Computed values

Crystal	Symmetry	System	Theory	Remark	Result	experiment
θ-TaN	P-6m2	-	PBE	without LO-TO splitting	highest-frequency Γ mode without LO–TO splitting 533 cm^-1	-
monoclinic Sn5Ge	Cm, #8	+3.6% isotropic strain within the (010) plane	PBE	-	mean atomic volume 36.4 Å^3/atom	-
monoclinic ordered PdGe0.5Si0.5	P21/m, #11	+1.5% [010] uniaxial strain	LAK	-	calculated energy band gap 0.00 eV	-
tetragonal MnFe2Ni9	P4/mmm, #123	+1.5% isotropic strain within the (001) plane	PBEsol	-	lattice constant a 3.549 Å; unit-cell edge length c 10.31 Å; ρ 8.886 g/cc; ⟨dNN⟩ 2.459 Å; shortest center-to-vertex distance in the Mn coordination polyhedron 2.495 Å; longest Mn–X distance (X = first-shell neighbor) 2.509 Å	-
TiSiO4	Pnc2	-	r2SCAN	-	hole conductivity effective mass (directional harmonic mean) 1.488 m0	-
rhombohedral ordered AlAs0.5Sb0.5	R3m, #160	-1.5% isotropic strain within the (0001) plane	PBE+D3(BJ)	without LO-TO splitting	highest-frequency Γ mode without LO–TO splitting 368 cm^-1	-
cubic CaGa2	Fd-3m, #227	-	PBEsol	-	mean atomic volume 20.0 Å^3/atom	-
tetragonal RbK2FeF5	P4/mbm, #127	-	r2SCAN	-	magnetic moment 0.45 μB per atom	-
TeSe2	P43212	+1% biaxial strain in the (110) plane	PET-OMAD-S (machine-learned potential)	-	mean atomic volume 29.4 Å^3/atom	-
tetragonal ordered In0.5Ga0.5Bi	P4/mmm, #123	-	PBE	-	ΔEf 0.07 eV per atom	-
orthorhombic In3PAs2	Pmm2, #25	+1% isotropic strain within the (001) plane	r2SCAN	-	lattice constant a 4.316 Å; cell length b 12.95 Å; unit-cell edge length c 5.965 Å; ρ 5.232 g/cc; ⟨dNN⟩ 2.606 Å; shortest center-to-vertex distance in the P coordination polyhedron 2.577 Å	-
trigonal FeMo2	P-3m1, #164	P-3m1 atomic arrangement with 67% mixed pairs	PET-OMat-S (machine-learned potential)	-	ΔEf 0.16 eV per atom	-
monoclinic ordered WS1.5Se0.5	Cm, #8	-2% isotropic strain within the (100) plane	PBE+D3(BJ)	-	strain-induced change in total energy 13.56 meV atom⁻¹; average in-plane stress (tensile positive) -6.052 GPa	-
rhombohedral Bi2Te2S	R-3m, #166	+1.6% isotropic strain within the (0001) plane	CHGNet 0.3.0+D3(BJ) (machine-learned potential)	-	mean atomic volume 30.7 Å^3/atom	unstrained Bi2Te2S (R-3m): volume 32.29 Å³/atom (diffraction)
Ti2HfMoSi4	Pmm2	at 2 GPa	PBEsol	-	calculated energy band gap 0.00 eV	-
Fe4PtNi3	P4/mmm	-	PET-OMat-S (machine-learned potential)	-	lowest q = 0 optical phonon frequency ν_opt (minus sign if imaginary) 113.4 cm^-1	-
LaIn2N3	P-3m1	P-3m1 order with 33% unlike pairs	r²SCAN+SOC	-	mean atomic volume 14.4 Å^3/atom	-
rhombohedral ordered RuGe0.25Si0.75	R3, #146	-1.5% [0001] uniaxial strain	MACE-MPA-0 (machine-learned potential)	-	strain-induced change in total energy 3.176 meV atom⁻¹; uniaxial stress σ (positive in tension) -5.119 GPa	-
trigonal In3P2As	P3m1, #156	-0.5% isotropic strain within the (0001) plane	HSE06	-	calculated energy band gap 0.99 eV	-
gallium monophosphide	-	(001) in-plane biaxial strain of +2.4%, no out-of-plane cell relaxation	GLLB-SC	-	electron effective mass 0.11 m0	GaP (F-43m): electron mass 0.25 m_e (n-type, cyclotron mass, B along [100], pulsed-field cyclotron resonance)
monoclinic Pb3Sn2TiO9	Pm, #6	+0.8% isotropic strain within the (001) plane	PBEsol	doubtful	hole conductivity effective mass (directional harmonic mean) 0.795 m0	-
rhombohedral Hf2PtNiSn2	R3m, #160	-	MACE-MPA-0 (machine-learned potential)	-	incompressibility 138 GPa	-
hexagonal TiCo6Ge4Si2	P-6m2, #187	-	r2SCAN	-	ΔEf -0.28 eV per atom	-
cubic calcium titanium trioxide	-	-	r2SCAN	doubtful	hole conductivity effective mass (directional harmonic mean) 1.173 m0	-